Computed values

## MgCdZn2O4 [P3m1, trigonal]
MACE-MPA-0 (machine-learned potential) results
formation energy: -1.73 eV per atom

## Mg3HgGe2Se8 [C2, monoclinic]
GGA-PBE results
formation energy: -0.65 eV per atom

## NiRu3Si8 [Pm-3m, cubic]
GGA-PBEsol results
formation energy: -0.36 eV per atom

## HfTiO4 [P2/c, monoclinic]
SCAN results
remark: doubtful: it includes the strain energy of another functional's geometry
formation energy: -3.62 eV per atom
measured: HfTiO4 (orthorhombic alpha-PbO2 type, disordered, Pbcn): formation enthalpy -2034 kJ/mol (powder, 298 K, oxide-melt solution calorimetry with tabulated oxide enthalpies)

## GaSc2AlO6 [R3, rhombohedral]
MACE-MPA-0 (machine-learned potential) results
formation energy: -3.09 eV per atom

## InAlS3 [P63/mmc]
PET-OMAD-S (machine-learned potential) results
formation energy: -0.77 eV per atom

## Sb2SeTe2 [Pm, monoclinic]
PBE+D3(BJ) results
formation energy: -0.17 eV per atom

## ZrTi4N5 [Immm, orthorhombic]
r²SCAN results
formation energy: -1.94 eV per atom

## Ta2NbGe6 [C222, orthorhombic]
r²SCAN+rVV10 results
remark: doubtful: it includes the strain energy of another functional's geometry
formation energy: -0.27 eV per atom

## MgSiN2 [P3m1, trigonal]
SevenNet-0 (machine-learned potential) results
formation energy: -0.91 eV per atom

## Sc2GaAlN4 [I-4, tetragonal]
GGA-PBE results
remark: doubtful: it includes the strain energy of another functional's geometry
formation energy: -1.21 eV per atom

## WSiGe [Cmmm]
GGA-PBE results
remark: doubtful: it includes the strain energy of another functional's geometry
formation energy: -0.05 eV per atom

## Bi2Sb2STeSe4 [Pm, monoclinic]
PBE+D3 results
remark: doubtful: it includes the strain energy of another functional's geometry
formation energy: -0.33 eV per atom

## BiSbCl8 [Immm, orthorhombic]
PBE+D3(BJ) results
formation energy: -0.80 eV per atom

## LaAu3 [P63/mmc]
GGA-PBEsol results
formation energy: -0.65 eV per atom

## TiVSnS6 [Cm, monoclinic], nanosheet, number of layers: 1
PBE+D3(BJ) results
formation energy: -0.81 eV per atom

## Mg2CoRhNi4C2 [I4/mmm, tetragonal]
PET-OMat-S (machine-learned potential) results
formation energy: -0.18 eV per atom

## Mg4SnPbO8 [F-43m, cubic]
r²SCAN results
remark: doubtful: it includes the strain energy of another functional's geometry
formation energy: -2.30 eV per atom

## In5GaTe3Se3 [Cm, monoclinic]
PBE+D3(BJ) results
formation energy: -0.37 eV per atom

## hexagonal GeO2
GGA-PBE results
formation energy: -1.61 eV per atom
measured: formation enthalpy -131.7 kcal/mol, or -1.904 eV/atom (quartz type)

## Cd3ZnCl8 [C2/m], sheet, 1 layer
MACE-MPA-0+D3(BJ) (machine-learned potential) results
formation energy: -1.23 eV per atom

## AlIn5Ga2N6As2 [Imm2, orthorhombic]
r²SCAN+rVV10 results
remark: doubtful: it includes the strain energy of another functional's geometry
formation energy: -0.23 eV per atom

## TiGeSi2C2Sn2 [P3m1]
SevenNet-l3i5 (machine-learned potential) results
formation energy: 0.50 eV per atom

## Ag2P2TeS5 [Cm, monoclinic]
GGA-PBE results
formation energy: -0.12 eV per atom

## ScP [P6_3/mmc, hexagonal]
GGA-PBE results
remark: doubtful: it includes the strain energy of another functional's geometry
formation energy: -1.49 eV per atom
measured: ScP (Fm-3m): formation enthalpy -343 kJ/mol (298 K, Knudsen effusion at 1767-2209 K)

## IrTe2 [P-3m1]
GGA-PBE results
formation energy: -0.26 eV per atom

## GeS2 [P3_221, trigonal]
r²SCAN results
remark: doubtful: it includes the strain energy of another functional's geometry
formation energy: -0.33 eV per atom
measured: GeS2 (P21/c): formation enthalpy -125 kJ/mol (at 298 K, by fluorine bomb calorimetry)

## Bi2Sb2Te5Se, nanosheet
PBE+D3(BJ) results
remark: doubtful: it includes the strain energy of another functional's geometry
formation energy: -0.11 eV per atom

## VPBr [P6_3mc, hexagonal]
PBE+D3(BJ) results
formation energy: -0.43 eV per atom

## Si4Ge2CSn [Cm, monoclinic]
GGA-PBE results
formation energy: 0.27 eV per atom

## In2Ga2Te2SeS, sheet
GGA-PBE results
formation energy: -0.44 eV per atom

## PbCdSnTe2Se [Cm, monoclinic]
GGA-PBEsol results
formation energy: -0.34 eV per atom